Simulation summary

* cubic PdSe2 (palladium diselenide) in Pa-3, #205, (001) facet, 9.4 Å thick film: PBEsol work function Φ 4.92 eV; vs expt.: PdSe2 (puckered pentagonal layered, Pbca): work function 4.88 eV (film, 20 layers, Kelvin probe force microscopy)
* TiGeSi in F222, (110) surface, 6.4 Å film: PBE work function Φ 4.62 eV
* GeSSe, V_Ge^{×} in a sheet, 48-atom host supercell: revPBE (remark: doubtful) work function Φ 5.50 eV
* rhombohedral GaAuS2 in R3m, #160, ultrathin sheet, 1L: revPBE+D3(BJ) (remark: doubtful) work function Φ 4.17 eV
* YAl2N3 in P-3m1, (10-10) surface, 10.8 Å film: PBE work function Φ 3.67 eV
* (001)-oriented monoclinic ordered TiGe0.5Si1.5 surface in P2/c, #13, 4.3 Å thick film: r2SCAN work function Φ 3.90 eV
* ScSb3Se2Te4, Sn substituting for Sb (site 2 of 3) in a sheet, 1 in 6: LDA (remark: doubtful) work function Φ 4.86 eV
* AuO2 (gold dioxide), thin film exposing the (001) face, roughly 7 angstroms thick: PBEsol work function Φ 6.47 eV
* orthorhombic ordered W0.5Mo0.5O3 in Amm2, #38, ultrathin sheet, 1L: LDA (remark: doubtful) work function Φ 8.78 eV
* TiAl2 in Cmmm, (010) surface, 12.1 Å film: RPBE work function Φ 3.88 eV
* (001)-oriented tetragonal RhLi4H4 surface in I4/m, #87, 8.1 Å thick film: LDA work function Φ 2.98 eV
* AuIn2Sn2 in Fmm2, (010) surface, 4.9 Å film: PBE work function Φ 4.27 eV